Crystal & Symmetry & Case & experiment & Method & Remark & Result \\
\hline
1T-PtSe$_{2}$ & - & ε$_{biax}$ = -3% in the (0001) plane & - & rev-vdW-DF2 & without LO-TO splitting & highest zone-center phonon frequency 223 cm⁻¹ \\
AlBBaF$_{2}$O$_{3}$ & P$\bar{6}$2c & ε$_{biax}$ = -1.5% in the (0001) plane & unstrained AlBBaF2O3 (P-62c): optical gap = 7.52 eV (UV absorption edge) & PBE0@PBE & - & calculated band gap 9.13 eV \\
ordered Sn$_{0.375}$Ge$_{0.625}$ & P$\bar{4}$3m & - & - & LDA & doubtful & density of states within about 0.2 eV of the Fermi level 0.054 states/eV per atom \\
Mg$_{3}$Pt$_{3}$SbSn & Pmm2 & - & - & SevenNet-l3i5 (machine-learned potential) & doubtful: it relaxed to a cell whose proportions differ from the given one's by over 8% & formation energy -0.45 eV per atom \\
BaSrHfTiO6 & Pmmm & -3% uniaxial strain along [001], other dimensions held & - & MACE-MPA-0+D3(BJ) (machine-learned potential) & - & energy relative to the unstrained cell 12.63 meV/atom; uniaxial stress, positive in tension -10.49 GPa \\
SSeSn & - & ultrathin sheet, under an in-plane biaxial strain of +3% & - & PBE+D3(BJ) & - & energy relative to the unstrained cell 17.34 meV/atom; mean in-plane stress, positive in tension 2.175 N/m \\
BP & P$\bar{6}$m2 & - & - & GFN1-xTB (tight binding) & - & density of states within about 0.2 eV of the Fermi level 0.417 states/eV per atom; mean Fermi velocity 10.28 10⁵ m/s; energy relative to the zinc blende structure 1160 meV/atom \\
Ba2TiSnO6 & Pmm2 & +1.2% biaxial strain in the (100) plane & - & GGA-PBE & - & energy relative to the unstrained cell 2.662 meV/atom; mean in-plane stress, positive in tension 2.675 GPa \\
MoReSe$_{4}$ & - & ultrathin sheet, in the unit cell of MoReS$_{4}$ & - & LDA & - & mean distance to the nearest neighbour 2.488 Å; height between the outermost atoms 3.668 Å; mean distance from the Se site to its 3 nearest neighbours 2.503 Å \\
Al$_{2}$InO$_{6}$Sc & R3 & ε$_{biax}$ = -3% in the (0001) plane & - & PET-OMAD-S (machine-learned potential) & - & energy relative to the unstrained cell 27.08 meV/atom; mean in-plane stress, positive in tension -15.02 GPa \\
ordered Zr$_{0.5}$Ti$_{0.5}$Si$_{2}$ & F222 & +1.6% uniaxial deformation along [010] & - & GGA-PBE & - & volume 15.7 Å³ per atom \\
Cu$_{3}$Sn & P6$_{3}$/mmc & ε$_{biax}$ = -1% in the (0001) plane & - & LDA & - & strain normal to the (0001) plane 0.976 % \\
GeN$_{4}$Si$_{2}$ & Pm & -1.6% uniaxial deformation along [001] & - & GFN1-xTB (tight binding) & - & mean electron effective mass 0.84 electron masses \\
Hg$_{3}$Ni$_{4}$Si$_{3}$ & Pm & - & - & r²SCAN & - & calculated band gap 0.00 eV \\
Ru & Fm-3m & - & Ru (P63/mmc): volume = 13.55 Å³/atom (diffraction) & r²SCAN & - & volume 13.6 Å³ per atom \\
ZrCl4 & P2/c & - & - & PBE+D3(BJ) & - & static dielectric constant 6.1 \\
La$_{2}$NP & R$\bar{3}$m & ε$_{biax}$ = -1% in the (0001) plane & - & PET-OMAD-S (machine-learned potential) & - & volume 22.1 Å³ per atom \\
CSi$_{5}$Sn$_{2}$ & Cmm2 & - & - & r²SCAN & - & longest distance from Sn to its first shell of neighbours 2.545 Å \\
HfZr3Mo2N6 & P-3m1 & +1% biaxial strain in the (11-20) plane & - & GGA-PBEsol & - & density of states within about 0.4 eV of the Fermi level 0.420 states/eV per atom; energy relative to the unstrained cell 3.971 meV/atom; mean in-plane stress, positive in tension 5.832 GPa \\
Ba2ZrPbO6 & Fm-3m & +2% biaxial strain in the (111) plane & - & GGA-PBEsol & - & static dielectric constant 68.2 \\
AgSe$_{6}$Ti$_{3}$ & P$\bar{3}$m1 & - & - & r²SCAN+rVV10 & - & density of states within about 0.2 eV of the Fermi level 0.423 states/eV per atom \\
Ca$_{2}$F$_{6}$Mg$_{2}$O & Pmmn & ε$_{biax}$ = -2% in the (001) plane & - & GGA-PBEsol & - & longest distance from O to its first shell of neighbours 2.211 Å; strain normal to the (001) plane 1.392 % \\
ordered GeS$_{0.25}$Se$_{0.75}$ & Pm & - & GeS0.25Se0.75 (alloy, Pnma): band gap = 1.27 eV (nanostructure, diffuse reflectance) & GW (G₀W₀@PBEsol) & - & calculated band gap 1.07 eV \\
AgSb$_{3}$ & Pm$\bar{3}$m & - & - & PET-OMat-S (machine-learned potential) & - & elastic constant C11 62.41 GPa; elastic constant C12 57.98 GPa; elastic constant C44 -2.08 GPa \\